Calculated properties

Experiment gives Sn (Fd-3m) a C11 of 69 GPa (semiconducting form), a C12 of 29.3 GPa (inelastic neutron scattering) and a C44 of 36.2 GPa (gray tin, 300 K). Experiment gives Sn (tetragonal, I41/amd) a shear modulus of 18.4 GPa. Experiment gives Sn (β (tetragonal), I41/amd) a Young's modulus of 44 GPa. PBEsol gives alpha-Sn a density of states within about 0.4 eV of the Fermi level of 0.088 states/eV per atom, a shear modulus (Hill average) of 21.53 GPa, a Young's modulus (Hill average) of 55.16 GPa, an elastic constant C11 of 62.40 GPa, an elastic constant C12 of 31.68 GPa and an elastic constant C44 of 27.00 GPa.
r2SCAN+SOC gives a neutral Cu-site vacancy (V(Cu)) in orthorhombic RuCuAl (Fmmm) (24 atoms/cell) a density of states within about 0.4 eV of the Fermi level of 0.618 states/eV per atom.
PBEsol gives a neutral Si-site vacancy (V(Si)) (site 3 of 5) in monoclinic Ge₂Si₅C (Pm) (32 atoms/cell) a density of states within about 0.4 eV of the Fermi level of 0.232 states/eV per atom.
revPBE gives orthorhombic Mg₃Sn (Cmmm) a density of states within about 0.4 eV of the Fermi level of 0.407 states/eV per atom.
PBE gives a nanosheet of TiBr₃ (remark: doubtful) a density of states within about 0.4 eV of the Fermi level of 0.769 states/eV per atom and a spin polarisation near the Fermi level of 98.21 %.
PBE+D3(BJ) gives vanadium replacing Hf in trigonal ordered Hf₀.₅Zr₀.₅S₁.₅Te₀.₅ (P3m1) (1/4 substitution) (remark: doubtful) a density of states within about 0.4 eV of the Fermi level of 0.402 states/eV per atom.
r2SCAN+D3(BJ)-ATM+SOC gives Cl replacing C (Cl(C)) (site 2 of 3) in rhombohedral Zr₂W₂C₃ (R3m) (1/12 substitution) a density of states within about 0.4 eV of the Fermi level of 0.354 states/eV per atom.
r2SCAN+D3(BJ)+SOC predicts that neutral Zr on the Rh site (Zr(Rh)) in CuAl2-type Zr₂Rh (24 atoms/cell) has a density of states within about 0.4 eV of the Fermi level of 1.171 states/eV per atom.
r2SCAN+rVV10 predicts that Co replacing Ni (Co(Ni)) (next to 3 Au, 1 Cu, 6 Ni and 4 Sn) in rhombohedral Ni₄AuCuSn₂ (R3̄m) (with 6.25% cobalt) has a density of states within about 0.4 eV of the Fermi level of 0.555 states/eV per atom.
LAK gives a neutral Ga-site vacancy (V(Ga)) in rhombohedral CaGa₂Sb₂ (R3̄m) (35 atoms/cell) a density of states within about 0.4 eV of the Fermi level of 0.191 states/eV per atom.
PBE gives rhombohedral In₂NAs (R3m) a density of states within about 0.4 eV of the Fermi level of 0.185 states/eV per atom.
vdW-DF predicts that inverse Heusler Mn2RuSi (F-43m) (remark: doubtful) has a density of states within about 0.4 eV of the Fermi level of 0.465 states/eV per atom and a largest spin moment on one atom of 2.467 μB.
r2SCAN+D3(BJ) predicts that Br replacing Se (Br(Se)) (site 1 of 6) in trigonal NbW₃S₂Se₆ (P3m1) (1/18 substitution) has a density of states within about 0.4 eV of the Fermi level of 0.287 states/eV per atom.
PBE predicts that a neutral Mo-site vacancy (V(Mo)) in hexagonal NbMo₂SnS₈ (P6̄m2) (36 atoms/cell) has a density of states within about 0.4 eV of the Fermi level of 0.390 states/eV per atom.
r²SCAN predicts that C replacing N (C(N)) in hexagonal Ta₂NbN₃ (P6̄) (1/18 substitution) has a density of states within about 0.4 eV of the Fermi level of 0.096 states/eV per atom.
PBEsol gives Li replacing Mg (Li(Mg)) in CsCl-type MgSc (1/16 substitution) a density of states within about 0.4 eV of the Fermi level of 1.137 states/eV per atom.
optB88-vdW predicts that a neutral Ti interstitial (Tiᵢ) in hexagonal Ti₅Ge₃ (P6₃/mcm) (32 atoms/cell) has a density of states within about 0.4 eV of the Fermi level of 0.779 states/eV per atom.
PBE gives a neutral Al-site vacancy (V(Al)) in rhombohedral RuAl₂B₆ (R3̄m) (36 atoms/cell) a density of states within about 0.4 eV of the Fermi level of 0.249 states/eV per atom.
PBE predicts that cubic CoRuAl₂ (Fm3̄m) (remark: doubtful) has a density of states within about 0.4 eV of the Fermi level of 0.504 states/eV per atom.
r²SCAN predicts that hexagonal ordered Hf₀.₅Zr₀.₅ (P6̄m2) has a density of states within about 0.4 eV of the Fermi level of 0.863 states/eV per atom.
PBE predicts that S replacing N (S(N)) (site 2 of 4) in trigonal Nb₄WCN₄ (P3m1) (1/16 substitution) has a density of states within about 0.4 eV of the Fermi level of 0.255 states/eV per atom.
PBE gives the neutral H interstitial (Hᵢ) in hexagonal In₆GaSb (P6̄m2) (24 atoms/cell) a density of states within about 0.4 eV of the Fermi level of 0.468 states/eV per atom.
PBE+D3(BJ) gives orthorhombic In₂AlAsSb₂ (F222) a density of states within about 0.4 eV of the Fermi level of 0.393 states/eV per atom.
r²SCAN predicts that ThCr2Si2-type YIr₂Si₂ has a density of states within about 0.4 eV of the Fermi level of 0.292 states/eV per atom.